the AgIn4 (110) surface (space group I4/mmm, no. 139) (4.6 Å film) was studied in HSE, where its calculated Eg equals 0.00 eV.
Within HSE, the Ta8V (110) surface (space group I4/mmm, no. 139) (13.8 Å film) is found to have a density of states within about 0.2 eV of the Fermi energy of 1.057 states/eV per atom.
Within HSE, CaNb2O6 (space group C2/m, no. 12) is found to have a formation energy per atom of -3.03 eV/atom. Experiment gives CaNb2O6 (Pbcn) a formation enthalpy of -2664 kJ/mol (powder, 298.15 K).
the AuLiS2 (010) surface (space group C2/m, no. 12) (12.4 Å film) was studied in HSE, where its VBM depth below vacuum equals 5.12 eV.
Chlorine on the selenium site (site 2 of 2) in CrNaSe2 (space group R3m, no. 160) (1 in 14) was studied in HSE, where its calculated largest gap near EF equals 1.020 eV, its calculated E_gap (HOMO-LUMO) equals 0.210 eV, its M_tot per cell equals 22 μB and its largest local spin magnetic moment μ_spin equals 3.388 μB.
Within vdW-DF3-opt1, a neutral In-on-P antisite (site 4 of 4) in In6NP4As (space group P3m1) (36-atom cell) is found to have a calculated E_gap (HOMO-LUMO) of 0.000 eV.
Within GGA-PBEsol, F6GeRb2 (space group P-3m1, no. 164) is found to have a Hill shear modulus of 12.70 GPa, a VRH-averaged elastic modulus E of 32.92 GPa, a c11 of 54.69 GPa, a c12 of 20.56 GPa, a c13 of 14.34 GPa and a c33 of 38.84 GPa.
Neutral calcium on the iridium site in BCa3Ir2 (space group C2/c, no. 15) (24-atom cell) was studied in r²SCAN, where its mean outward displacement of first-shell atoms from the defect site equals 0.281 Å and its largest host-atom relaxation distance equals 1.294 Å.